Calculated properties

| Crystal | Space group | System | Functional | Remark | Result | experiment |
|---|---|---|---|---|---|---|
| NiSi2Ti | Pmmm, no. 47 | Zn substituting for Ni, 1 out of 8 | PBEsol | - | lattice parameter a 3.499 Å; lattice constant b 3.708 Å; c lattice constant 3.897 Å; mean dopant–neighbour distance over the 12 closest atoms 2.678 Å; per-atom volume change ΔV/V0 1.698 % | - |
| γ-NOTa | - | - | HSE06@PBE | - | calculated bandgap energy 3.52 eV | optical gap = 2.15 eV (roughly, at an unstated temperature) |
| LaLuO6Y2 | Pm, no. 6 | neutral Y vacancy (4-fold site), supercell size: 30 atoms | PBEsol | doubtful | net μ_spin per cell 3 μB | - |
| CsCl-type CoSi | Pm-3m | (110) surface, 11.7 Å film | LDA | doubtful | E_vac − EF 5.07 eV | CoSi (P213): work function = 4.87 eV (polycrystal) |
| ordered Mg0.5Cd0.5Cl2 | C2/m, no. 12 | - | r2SCAN | - | electron effective mass 0.47 m₀ | - |
| F3Ga | Pm-3m, no. 221 | - | HSE06@PBE | - | calculated bandgap energy 6.23 eV | F3Ga (R-3c): band gap = 9.8 eV |
| ordered GeTe0.25Se0.75 | R3m, no. 160 | - | PBE | - | calculated bandgap energy 0.32 eV | - |
| MoAsBr | - | sheet | LDA | doubtful | VBM depth below vacuum 6.05 eV | - |
| CuPSiZr | P4/nmm, no. 129 | neutral Zr vacancy, supercell size: 32 atoms | PBEsol | - | N(E) within ~0.4 eV of EF 0.261 states/eV per atom | - |
| ordered InTe0.5S0.5 | Pmn21, no. 31 | (100)-oriented surface, 6.3 Å slab | PBEsol | - | VBM depth below vacuum 4.98 eV | - |
| AlCu | - | (110) surface slab, ca. 8 Å thick, outermost aluminum exchanged for iridium | MS2 | - | E_vac − EF 5.03 eV | - |
| HfO4V | P-421m, no. 113 | (100)-oriented surface, 7.0 Å slab | WC | doubtful: differences from other cells or methods may come from unequal k-meshes, smearings or other settings | spin polarisation of the electronic states near the Fermi level 99.86 % | - |
| CuPt-ordered Ga0.5Al0.5As | - | (11-20)-oriented surface, 6.0 Å slab | HSE06@PBE | - | calculated bandgap energy 0.82 eV | - |
| rock-salt PbSe | Fm-3m | As substituting for Se, 1 in 16 | PBEsol | - | calculated HOMO-LUMO energy gap ΔEHL 0.000 eV | - |
| ZrSiC2 | P63mc | N substituting for C (3-fold site), 25% N | r2SCAN | - | lattice parameter a 3.289 Å; c lattice constant 11.28 Å; mean dopant–neighbour distance over the 3 closest atoms 1.990 Å; per-atom volume change ΔV/V0 -0.840 % | - |
| 2H-Ag | - | (0001)-oriented surface, 14.1 Å slab | LDA | - | E_vac − EF 4.92 eV | Ag (fcc, Fm-3m): work function = 4.3 eV |
| Au5Sn | R32, no. 155 | neutral Au vacancy (next to 9 Au and 3 Sn), 24-atom supercell, Au-rich conditions | PBE | doubtful: it includes the strain energy of another functional's geometry | defect formation enthalpy ΔHf 0.50 eV | - |
| In3Ga2P4As | R3m | (11-20) surface, 4.1 Å film | PBE | - | mean NN distance 2.413 Å; slab thickness between the outermost nuclei 2.651 Å; minimum nearest-neighbour distance 2.312 Å | - |
| GeOsRu3Sn3 | P1, no. 1 | - | AM05 | - | V/N 16.2 Å^3/atom | - |
| ZnSnSb2 | I-42d | (110) surface, 6.6 Å film | PET-OMat-S (machine-learned potential) | - | γ_surf 0.43 J/m2 | - |
| GeN4Si2 | P21/m, no. 11 | neutral N vacancy (site 3 of 4), supercell size: 28 atoms | PBE | - | mean outward relaxation of the nearest neighbours around the defect -0.067 Å; maximum atomic displacement in the host lattice 0.225 Å | - |
| Al2As3GaIn3P3 | Cm, no. 8 | (010)-oriented surface, 18.4 Å slab | PET-OMAD-S (machine-learned potential) | - | γ_surf 0.73 J/m2 | - |
| gamma-ZrH | P42/mmc | - | PBEsol | - | lattice parameter a 3.188 Å; c lattice constant 4.997 Å | a = 3.243, c = 4.948 Å (diffraction) |
| MgZn2-type Re2Y | - | (10-10)-oriented surface, 9.4 Å slab | AM05 | - | N(E) within ~0.2 eV of EF 0.632 states/eV per atom | - |
| TiMoS3Te | P3m1 | neutral S vacancy (site 1 of 3), 24-atom cell, from the pure elements | r2SCAN | doubtful: it includes the strain energy of another functional's geometry | defect formation enthalpy ΔHf 1.32 eV | - |
| Hf2O18PbSi6Sr | P312, no. 149 | - | LAK | doubtful: it includes the strain energy of another functional's geometry | enthalpy of formation -3.22 eV/atom | - |
| SbScSe2Te | R3m, no. 160 | - | PBE+D3(BJ) | without LO-TO splitting | highest-frequency Γ mode without LO–TO splitting 254 cm⁻¹ | - |
| NaO8V3 | P21/m, no. 11 | neutral interstitial O, supercell size: 48 atoms | RPBE | - | calculated largest gap near EF 1.363 eV; calculated HOMO-LUMO energy gap ΔEHL 1.363 eV | - |
| HfTiN2 | P4/mmm | - | PBE | - | N(E) within ~0.2 eV of EF 0.424 states/eV per atom; avg. Fermi velocity vF 7.130 10⁵ m/s | - |
| ordered In0.5Al0.5P | P3m1, no. 156 | - | PBE | - | calculated largest gap near EF 1.485 eV; calculated HOMO-LUMO energy gap ΔEHL 1.485 eV | In0.5Al0.5P (alloy, F-43m): smallest direct gap = 2.69 eV (film, 5 K) |
| ordered In0.5Al0.5P0.5As0.5 | R3m, no. 160 | (11-20)-oriented surface, 4.0 Å slab | HSE06 | - | conduction band minimum below the vacuum level 3.40 eV | - |
| cubic Br6Cs2Sn | - | - | vdW-DF-cx | doubtful: it includes the strain energy of another functional's geometry | enthalpy of formation -1.70 eV/atom | - |